DFT results

boron nitride (space group P-6m2), V<sub>N</sub><sup>0</sup> (site 1 of 2), supercell of 48 atoms by DFT (LDA) (remark: doubtful: the moment doesn't fit the electron count, so bands are partly filled on this k-mesh) => total spin moment m<sub>s</sub> of the cell 0.778 Bohr magnetons, max. atomic spin moment m<sub>s</sub> 0.136 Bohr magnetons
Mg<sub>3</sub>Zn<sub>2</sub>O<sub>5</sub> (space group C2/m) by DFT (r2SCAN) => calculated E<sub>g</sub> 3.54 eV
magnesium oxide (space group Fm-3m), (110) surface plane, 14.9 Å slab by DFT-PBE => VBM depth below vacuum 4.66 eV [observed: MgO (Fm-3m): ionisation energy 6.7 eV (MIES)]
Li<sub>3</sub>AuS<sub>2</sub> (space group Ibam) by DFT-PBEsol => volume per atom 16.9 Å³ per atom [observed: volume 17.04 Å³/atom (153 K, diffraction)]
Mg2Ni3Ga (space group R-3m), neutral Mg vacancy, 24-atom cell by DFT-PBEsol => mean outward displacement of first-shell atoms from the defect site -0.024 Å, maximum atomic displacement in the host lattice 0.621 Å
ZrSnS<sub>4</sub> (space group P2/m), 2D slab, 1-layer-thick film by PET-MAD-S 1.6+D3(BJ) (machine-learned potential) => formation enthalpy -1.13 eV/atom
HfPtSi (space group Pnma), In substituting for Si, 1 in 8 by DFT-PBE => unit cell dimension a 6.633 Å, cell length b 3.949 Å, c-axis lattice parameter 7.638 Å, average bond length at the dopant site (9 nearest neighbors) 2.796 Å, relative change in mean atomic volume 2.719 %
MgGeO<sub>2</sub> (space group P2<sub>1</sub>/m) by DFT-PBE => static ε<sub>r</sub> 10.6
Zn<sub>2</sub>SSe (space group P3m1), F<sub>i</sub><sup>0</sup>, 36-atom supercell at +3% equibiaxial strain parallel to (0001), pure elements as reservoirs by DFT-PBEsol => energy of formation -1.21 eV
α-sodium molybdate, Ta<sub>Mo</sub>, substitution level 1/4 by DFT (r2SCAN) => unit cell dimension a 9.104 Å, average bond length at the dopant site (4 nearest neighbors) 1.856 Å, relative change in mean atomic volume 1.216 %
HfSSe, sheet by RPBE => E<sub>vac</sub> − E<sub>CBM</sub> 4.85 eV
SbNbSe4 (space group P2/m) by PBE+D3(BJ) => density of states N(E) averaged over approximately E<sub>F</sub> ± 0.2 eV 0.208 states/eV per atom, G<sub>H</sub> 27.01 GPa, modulus of elasticity (Hill average) 65.85 GPa
Te5Se (space group P2), (100) surface, 5.8 Å film by PBEsol+D3(BJ) => calculated lowest direct band-gap energy E<sub>dir</sub> 0.668 eV
YScTa<sub>2</sub>O<sub>8</sub> (space group P2) by DFT-PBEsol => average bond length from Ta to its 4 closest atoms 1.940 Å
Nb2WMo2 (space group C2/m) by DFT-PBEsol => separation of the closest pair of atoms 2.689 Å
ScCd3 (space group P63/mmc), (0001) surface, 7.2 Å film by DFT-PBEsol (remark: doubtful) => density of states N(E) averaged over approximately E<sub>F</sub> ± 0.2 eV 0.459 states/eV per atom